compound	space group	case	measured	method	V/N [Å³ per atom]
Li₂TiMoO₆	P4/mmm, tetragonal	-	-	MACE-MPA-0 (machine-learned potential)	12
LiPd2Sn	Fm-3m	-	volume = 15.36 Å³/atom (diffraction)	PET-MAD-S 1.6 (machine-learned potential)	16
InTe-I	-	-1.5% uniaxial deformation along [110]	unstrained InTe (Fm-3m): volume = 29.22 Å³/atom (diffraction)	PET-OMAD-S (machine-learned potential)	30
NiFe	R3̄m, rhombohedral	-	NiFe (P4/mmm): volume = 11.49 Å³/atom (diffraction)	PBEsol	11
Pt5PdGe2Si	Amm2	at 3 GPa	-	PBEsol	15
2H-ZnS	-	-	volume = 19.81 Å³/atom (diffraction)	LDA	19
Rb₂NiSi₂O₆	C222₁, orthorhombic	-	-	PBE+U	16
Ti₃GeO₈	Cm, monoclinic	(100) biaxial strain, ε = -3%	-	PET-OMat-S+D3(BJ) (machine-learned potential)	11
Bi2TaPO8	Cm	-	-	SevenNet-l3i5 (machine-learned potential)	13
Ti₂MoCu₃	P3m1, trigonal	under an applied pressure of 15 GPa	-	EAM (force field)	13
MgGe3Zn2O6	P3m1	-	-	r2SCAN	15
NaLiTaVO₆	R3, rhombohedral	(112̄0) biaxial strain, ε = -1.2%	-	LDA	10
PtNi₇Ge₂Si₆	Pm, monoclinic	(010) biaxial strain, ε = +2.4%	-	PBEsol	13
VSnO₄	Cmmm, orthorhombic	-	-	PET-OMat-S (machine-learned potential)	11
ZrHfCN	Cm, monoclinic	-	-	r2SCAN	12
La₂AuCoSb₄	P4̄m2, tetragonal	(001) biaxial strain, ε = -1.5%	-	LDA	24
ordered W₀.₅Mo₀.₅O₂	Cm, monoclinic	under an applied pressure of 2 GPa	-	PET-OMAD-S+D3(BJ) (machine-learned potential)	11
Cu₂ScGaO₄	P3̄m1, trigonal	-	-	RPBE	13
ordered In₀.₇₅Ga₀.₂₅Bi	P4̄3m, cubic	-	-	PBEsol	36
MnNi₂Co	P3m1, trigonal	-	-	PBEsol	10
AlBP₂	C2/m, monoclinic	-	-	optB88-vdW	15
epsilon-GaSe	-	-	volume = 24.14 Å³/atom (diffraction)	r2SCAN+D3(BJ)	25
pyrochlore Bi2Sn2O7	Fd-3m	-	-	PBE	14
KHgAs	P6₃/mmc, hexagonal	-	volume = 29.24 Å³/atom (diffraction)	PBEsol	30